We ran r2SCAN on SnGeS2 (Pmc21, No. 26) and found that its formation energy per atom is -0.36 eV atom⁻¹. We ran r2SCAN+rVV10 on Y2Ti2O5S2 (I4/mmm) and found that its formation energy per atom is -3.24 eV atom⁻¹. We ran r2SCAN on MnVF6 (manganese vanadium fluoride) (R-3, No. 148) and found that its formation energy per atom is -3.08 eV atom⁻¹. We ran r2SCAN+rVV10 on Eu3Ge5 (P-62m) and found that its formation energy per atom is -0.70 eV atom⁻¹. We ran r2SCAN+rVV10 on Rb2KLuBr6 (rubidium potassium lutetium bromide) (Pc, No. 7) and found that its formation energy per atom is -2.04 eV atom⁻¹. When Ba2Lu2O5 (barium lutetium oxide) (Ima2, No. 46) is calculated with HSE06, the formation energy per atom is -3.17 eV atom⁻¹. When dibismuth tetroxide (C2/c, No. 15) is calculated with r2SCAN+D3, the formation energy per atom is -1.15 eV atom⁻¹. We ran r2SCAN on ferroelectric perovskite cadmium metatitanate (Pna21, No. 33) and found that its formation energy per atom is -2.52 eV atom⁻¹. Experiment gives CdTiO3 (α) a formation enthalpy of -294.42 kcal/mol, or -2.5535 eV/atom (298 K). We ran PBE on BaCaF4 (barium calcium fluoride) (I41/amd, No. 141) and found that its formation energy per atom is -3.86 eV atom⁻¹. When intermetallic SrCu2Sn2 (C2/m, No. 12) is calculated with r2SCAN, the formation energy per atom is -0.38 eV atom⁻¹. We ran r2SCAN+rVV10 on TaSiICl7 (P1, No. 1) and found that its formation energy per atom is -1.40 eV atom⁻¹. When Dy2MgGe2 (dysprosium magnesium germanide) (P4/mbm, No. 127) is calculated with r2SCAN, the formation energy per atom is -0.89 eV atom⁻¹. We ran PBE0 on Ba3Mg2(CO3)4(C2O4) (P-1) and found that its formation energy per atom is -2.14 eV atom⁻¹. We ran r2SCAN on Li3Fe5O8 (lithium iron oxide) (P1, No. 1) and found that its formation energy per atom is -1.76 eV atom⁻¹. We ran HSE06 on Y2Mg6S9 (P-31m) and found that its formation energy per atom is -1.79 eV atom⁻¹. We ran r2SCAN on intermetallic La9Co (P-3m1, No. 164) and found that its formation energy per atom is -0.02 eV atom⁻¹. When AgVF7 (silver vanadium fluoride) (P21, No. 4) is calculated with r2SCAN+U, the formation energy per atom is -2.27 eV atom⁻¹. We ran r2SCAN+rVV10 on cubic barium zirconium oxide (Pm-3m, No. 221) and found that its formation energy per atom is -3.67 eV atom⁻¹. Experimentally, it has a formation enthalpy of -1780 kJ/mol (298 K, Barin's thermochemical tables). When Mn2CrRuO6 (manganese chromium ruthenium oxide) (R3, No. 146) is calculated with r2SCAN+U, the formation energy per atom is -1.84 eV atom⁻¹. When PbCdF4 (lead cadmium fluoride) (I41/amd, No. 141) is calculated with r2SCAN, the formation energy per atom is -2.51 eV atom⁻¹. When β-Fe2O(PO4) is calculated with r2SCAN+U, the formation energy per atom is -2.08 eV atom⁻¹. When TlSr4BiCu2O10 (I4/mmm, No. 139) is calculated with r2SCAN, the formation energy per atom is -1.86 eV atom⁻¹. We ran r2SCAN+rVV10 on BaSrHf2O6 (barium strontium hafnium oxide) (Pmma, No. 51) and found that its formation energy per atom is -3.71 eV atom⁻¹. When cubic lanthanum oxide fluoride (F-43m, No. 216) is calculated with r2SCAN, the formation energy per atom is -3.57 eV atom⁻¹. In the lab, LaOF (R-3m) shows a formation enthalpy of -1211 kJ/mol (powder, 298 K, oxide melt drop solution calorimetry).